Simulation summary

Within GGA-PBE, SrRh2 (Fd-3m) is found to have a mean atomic volume of 19.4 Å³/atom.
Within r²SCAN+U, orthorhombic potassium ferrate(V) (K₃FeO₄) (Fmm2) is found to have a mean atomic volume of 17.1 Å³/atom. Experimentally, K3FeO4 (Pnma) has a volume of 17.15 Å³/atom (diffraction).
orthorhombic KNaNi₂F₆ (Pmn2₁) was studied in r²SCAN, where its mean atomic volume equals 12.2 Å³/atom.
monoclinic Li₂SrP₄O₁₂ (C2) was studied in HSE06, where its mean atomic volume equals 13.6 Å³/atom.
Na2MnO4 (Fd-3m) was studied in r²SCAN+U, where its mean atomic volume equals 12.2 Å³/atom.
hexagonal GdBeSi (P-6m2) was studied in r²SCAN, where its mean atomic volume equals 18.0 Å³/atom.
monoclinic Co₂TeSe₃ (P2₁) was studied in r²SCAN, where its mean atomic volume equals 18.2 Å³/atom.
Within GGA-PBE, antiperovskite Fe₃SnN is found to have a mean atomic volume of 11.8 Å³/atom.
Within HSE06, LiSbF6 (R-3) is found to have a mean atomic volume of 14.2 Å³/atom.
Lu2CuAlO5 (P-6m2) was studied in r²SCAN, where its mean atomic volume equals 12.7 Å³/atom.
Within r²SCAN+U, Sr3Pb2Mn5O15 (P4/mmm) is found to have a mean atomic volume of 11.1 Å³/atom.
Within r²SCAN, trigonal Eu₂MgF₆ (P-3m1) is found to have a mean atomic volume of 12.6 Å³/atom.